First-principles data

## MgBiO3 (magnesium bismuth oxide) in R3
r²SCAN+D3(BJ)-ATM results
calculated max. energy gap near EF: 1.266 eV
calculated gap between the highest occupied and lowest unoccupied levels: 1.266 eV

## BaSr3Zr4O12 in Pm, La substituting for Zr (site 1 of 2), 1 in 8
B3LYP results
calculated max. energy gap near EF: 4.496 eV
calculated gap between the highest occupied and lowest unoccupied levels: 0.000 eV
total spin moment per cell: 1 Bohr magnetons
highest spin moment of any atom: 0.225 Bohr magnetons

## Ca6SnO8 (calcium tin oxide) in Fm-3m, point defect S_O (6-fold site), substitution level 1/16
sX-LDA results
calculated max. energy gap near EF: 3.939 eV
calculated gap between the highest occupied and lowest unoccupied levels: 3.939 eV

## MgZn5S5Se in R3m
SOGGA11-X results
calculated max. energy gap near EF: 4.669 eV
calculated gap between the highest occupied and lowest unoccupied levels: 4.669 eV

## Cd2Hg4Se3Te3 in Cm, Ga substituting for Hg (next to 2 Se and 2 Te), 1 in 12
HSE results
calculated max. energy gap near EF: 0.230 eV
calculated gap between the highest occupied and lowest unoccupied levels: 0.000 eV

## Zn3SSe2 in P3m1
DD-PBE0 results
calculated max. energy gap near EF: 2.593 eV
calculated gap between the highest occupied and lowest unoccupied levels: 2.593 eV

## zircon (ZrSiO4), point defect Pd_Si, substitution level 1/6
B1WC results
calculated max. energy gap near EF: 2.563 eV
calculated gap between the highest occupied and lowest unoccupied levels: 2.139 eV
observed: undoped ZrSiO4 (body-centred tetragonal, I41/amd): band gap = 6.5 eV (approximate experimental value)

## ScSb5Se3Te6 in P1, point defect V_Te^0 (site 1 of 6), 30 atoms/cell
HSE06+D3(BJ) results
calculated max. energy gap near EF: 0.936 eV
calculated gap between the highest occupied and lowest unoccupied levels: 0.936 eV

## zinc-blende ZnSe in F-43m
DFT-LDA results
calculated max. energy gap near EF: 1.037 eV
calculated gap between the highest occupied and lowest unoccupied levels: 1.037 eV
observed: band gap = 2.6 eV (cubic)

## Zn6STe5 in Pm, point defect Cu_Zn (site 5 of 6), substitution level 1/12
r²SCAN results
calculated max. energy gap near EF: 1.050 eV
calculated gap between the highest occupied and lowest unoccupied levels: 0.000 eV

## Tl2SeBr6 in I4/m, point defect V_Se^0, 36 atoms/cell
HSE results
calculated max. energy gap near EF: 1.919 eV
calculated gap between the highest occupied and lowest unoccupied levels: 1.919 eV

## LuScHfO5 (lutetium scandium hafnium oxide) in Cmc21
HSE results
calculated max. energy gap near EF: 6.338 eV
calculated gap between the highest occupied and lowest unoccupied levels: 6.338 eV

## Ta3TeI7 in P63mc, point defect Se_I (site 2 of 3), substitution level 1/28
r²SCAN+D3(BJ) results
calculated max. energy gap near EF: 0.324 eV
calculated gap between the highest occupied and lowest unoccupied levels: 0.324 eV

## TaVO5 (tantalum vanadium oxide) in Pnma, point defect Hf_V, substitution level 1/4
PBEsol+U results
calculated max. energy gap near EF: 2.435 eV
calculated gap between the highest occupied and lowest unoccupied levels: 0.000 eV

## In2GaP3 (indium gallium phosphide) in Pmn21, point defect O_i^0, 24 atoms/cell
HSE12 results
calculated max. energy gap near EF: 1.933 eV
calculated gap between the highest occupied and lowest unoccupied levels: 1.933 eV

## Rb3MnH5 (rubidium manganese hydride) in I4/mcm
HSE results
remark: not the ground state
calculated max. energy gap near EF: 3.649 eV
calculated gap between the highest occupied and lowest unoccupied levels: 3.649 eV
highest spin moment of any atom: 4.391 Bohr magnetons

## HgZn5S4Se2 in P1, point defect Mg_Zn (site 1 of 5), substitution level 1/10
HSE03 results
calculated max. energy gap near EF: 1.877 eV
calculated gap between the highest occupied and lowest unoccupied levels: 1.877 eV

## LiLa2FeO6 (lithium lanthanum iron oxide) in R-3, point defect Ca_La, substitution level 1/8
HSE results
remark: not the ground state
calculated max. energy gap near EF: 2.257 eV
calculated gap between the highest occupied and lowest unoccupied levels: 0.000 eV
total spin moment per cell: 13 Bohr magnetons
highest spin moment of any atom: 2.742 Bohr magnetons

## BaV3O8 in P21/m, Pd substituting for V (site 3 of 3), 1 in 12
HSE results
remark: doubtful
calculated max. energy gap near EF: 1.441 eV

## In2S2Se in I41md, point defect P_S, substitution level 1/16
DSH results
calculated max. energy gap near EF: 2.487 eV
calculated gap between the highest occupied and lowest unoccupied levels: 2.487 eV
total spin moment per cell: 1 Bohr magnetons
highest spin moment of any atom: 0.487 Bohr magnetons

## ordered BeZnS1.6Te0.4 in Cm
GGA-PBEsol results
calculated max. energy gap near EF: 1.004 eV
calculated gap between the highest occupied and lowest unoccupied levels: 1.004 eV

## SrTa2V2O11 (strontium tantalum vanadium oxide) in Cm, point defect Se_O (site 7 of 8), substitution level 1/22
WC results
calculated max. energy gap near EF: 1.744 eV
calculated gap between the highest occupied and lowest unoccupied levels: 1.744 eV

## cubic CaSiO3 perovskite, point defect Y_Ca, doped with 12.5% yttrium
GGA-PBEsol results
remark: doubtful: the cell's symmetry or starting geometry may have kept it from a lower structure
calculated max. energy gap near EF: 3.730 eV

## SnGeSi12 in R3m
HSE results
calculated max. energy gap near EF: 0.401 eV
calculated gap between the highest occupied and lowest unoccupied levels: 0.401 eV

## Ag2HgGeSTe3 in Cm, point defect Se_S, substitution level 1/4
HISS results
calculated max. energy gap near EF: 0.818 eV
calculated gap between the highest occupied and lowest unoccupied levels: 0.818 eV

## Ag2SnTiS4 in Pmn21, Bi substituting for Sn, 1 in 4
HSE results
calculated max. energy gap near EF: 1.077 eV
calculated gap between the highest occupied and lowest unoccupied levels: 0.000 eV

## tetragonal AgInS2
HSE results
calculated max. energy gap near EF: 1.517 eV
calculated gap between the highest occupied and lowest unoccupied levels: 1.517 eV
observed: band gap = 1.9 eV (chalcopyrite, 298 K, low-temperature form)

## SrHfO3 (strontium hafnium oxide) in Cmcm, point defect Er_Sr (8-fold site), doped with 12.5% erbium
r²SCAN results
remark: doubtful
calculated max. energy gap near EF: 1.482 eV
observed: undoped SrHfO3 (cubic perovskite, Pm-3m): band gap = 6.1 eV

## alpha-Li2O, point defect Mn_Li, substitution level 1/32
r²SCAN results
remark: doubtful: the run may have ended in a false, metastable or unconverged electronic or spin state
calculated max. energy gap near EF: 2.845 eV
calculated gap between the highest occupied and lowest unoccupied levels: 0.000 eV
observed: undoped Li2O (Fm-3m): optical gap = 6.6 eV (optical absorption)

## HfZrSSe3 in P3m1, I substituting for S (next to 3 Zr), 1 in 6
HSE06+D3(BJ) results
remark: doubtful
calculated max. energy gap near EF: 0.591 eV
total spin moment per cell: 0.500 Bohr magnetons
highest spin moment of any atom: 0.108 Bohr magnetons

## fergusonite LuNbO4 in C2/c, vanadium replacing niobium, substitution level 1/4
HSE results
calculated max. energy gap near EF: 4.366 eV
calculated gap between the highest occupied and lowest unoccupied levels: 4.366 eV

## InAlTe3 in Cc, Ge substituting for Al, 1 in 6
BLYP+D3(BJ) results
remark: doubtful
calculated max. energy gap near EF: 0.281 eV